Simulation summary

Cd₂Be₂STe₃ in P3m1 | hybrid DFT (HSE06) | mean electron mass: 0.23 electron masses
ZnRhF₆ in R-3, under biaxial strain of +2.4% in the (0001) plane | HISS | calculated band gap: 3.49 eV
AgGa₅Te₈ in P-42m | PET-OMat-S (machine-learned potential) | energy of formation: -0.31 eV per atom
clausthalite (PbSe), under uniaxial strain of -3.6% in the [111] direction, other dimensions fixed | PET-OMAD-S (machine-learned potential) | lowest optical phonon at the zone centre (negative if imaginary): 63.55 cm⁻¹
Ca₂Ir in Fm-3m | DFT (LDA) | energy of formation: -0.18 eV per atom
BaZnAsF in P4/nmm, on the lattice of SrZnAsF | DFT (r2SCAN) | mean distance to the nearest neighbour: 2.539 Å | mean distance from the Ba site to its 4 nearest neighbours: 2.558 Å
LaZnAsN in R3m | hybrid DFT (HSE06) | lowest optical phonon at the zone centre (negative if imaginary): 82.35 cm⁻¹
Zr₄GaN₃ in Pm-3m | SCAN | density of states within about 0.2 eV of the Fermi level: 0.355 states/eV per atom
ScWN₃ in Pm | hybrid DFT (HSE06) | mean electron mass: 0.30 electron masses
Ca₂ThTe₃S in Amm2 | DFT (r2SCAN) | energy of formation: -1.85 eV per atom
YSI in Pmmn | HSE06+D3 | calculated smallest direct gap: 3.670 eV
LuSc₂F₉ in R-3 | DFT (r2SCAN) (remark: doubtful: the cell and its end members may not have kept one structure) | energy of mixing from LuF3 and ScF3 in the P-3m1 structure: 3.234 meV/atom
GaSe in C2/m | r2SCAN+rVV10 | calculated band gap: 1.01 eV [expt.: GaSe (P-6m2): band gap 1.99 eV (micro-photoluminescence peak at room temperature)]
SrMoF₆ in P312 | hybrid DFT (HSE06) (remark: doubtful: two programs disagree under PBEsol) | lowest optical phonon at the zone centre (negative if imaginary): 61.89 cm⁻¹
HfZr2MoN4 in P-6m2 | DFT-PBEsol | bulk modulus: 286 GPa
In4AlSb5 in I-4 | DD-r2SCANH | calculated smallest direct gap: 0.696 eV
VTaCO in P-6m2 | RPA@r2SCAN | energy of formation: -0.86 eV per atom
SrCaPt₂Cd in Imm2 | DFT-PBEsol | energy of formation: -0.74 eV per atom
Hf₂ZnN in R-3m | PET-OMat-S (machine-learned potential) | lowest optical phonon at the zone centre (negative if imaginary): 106.2 cm⁻¹
Nb₂PtAl₃ in Cmmm, under biaxial strain of +1% in the (001) plane | hybrid DFT (HSE06) | lowest optical phonon at the zone centre (negative if imaginary): 59.03 cm⁻¹
Y2SiSe in R-3m | DFT (r2SCAN) | density: 4.747 g/cm³ | mean distance to the nearest neighbour: 2.892 Å | lattice constant a: 4.111 Å | lattice constant c: 20.43 Å | mean distance from the Y site to its 6 nearest neighbours: 2.922 Å
CuCrO₂ in Cmcm, -1.5% uniaxial strain parallel to [100] | PBEsol+DMFT | largest lasting moment of a d shell in the paramagnet: 2.884 μB | largest instantaneous moment of a d shell: 3.037 μB
InGaV₂As₄ in Amm2 | DFT (LDA) | density of states within about 0.4 eV of the Fermi level: 0.641 states/eV per atom | spin polarisation near the Fermi level: 80.65 % | largest spin moment on one atom: 1.749 μB
AlBNAs in R3m, under biaxial strain of -2% in the (11-20) plane | revM11 | calculated band gap: 5.42 eV
HfV2Si6 in C222 | DFT (r2SCAN) | density of states within about 0.2 eV of the Fermi level: 0.283 states/eV per atom
NaLiSrBr₄ in Cm, pressure: 3 GPa | DFT (r2SCAN) | lowest optical phonon at the zone centre (negative if imaginary): 39.45 cm⁻¹
CuAu-ordered CuInS₂ | DFT (LDA) | volume: 20.2 Å³ per atom [expt.: CuInS2 (I-42d): volume 21.20 Å³/atom (diffraction)]
Ni₂SiO₄ spinel, under biaxial strain of -1.6% in the (110) plane | hybrid DFT (HSE06) (remark: without LO-TO splitting) | top optical phonon: 866 cm⁻¹ [expt.: unstrained Ni2SiO4 (spinel, Fd-3m): highest zone-centre phonon 849 cm⁻¹ (Raman)]
HgIn₂PbBr₄ in C2/m | optB88-vdW | mean electron mass: 0.33 electron masses
SrPdO₃ in C2/m | r2SCAN+D3(BJ)-ATM (remark: without LO-TO splitting) | top optical phonon: 623 cm⁻¹
Zn3Be3Se5Te in P3m1 | DFT-PBEsol | elastic constant C13: 37.15 GPa | elastic constant C33: 138.9 GPa | elastic constant C44: 31.74 GPa | Poisson's ratio (Hill average): 0.275 | longitudinal speed of sound in a polycrystal: 4.791 km/s | transverse speed of sound in a polycrystal: 2.670 km/s
Rh₇Ga in Fm-3m | hybrid DFT (HSE06) (remark: doubtful: it includes the strain energy of another functional's geometry) | energy of formation: -0.23 eV per atom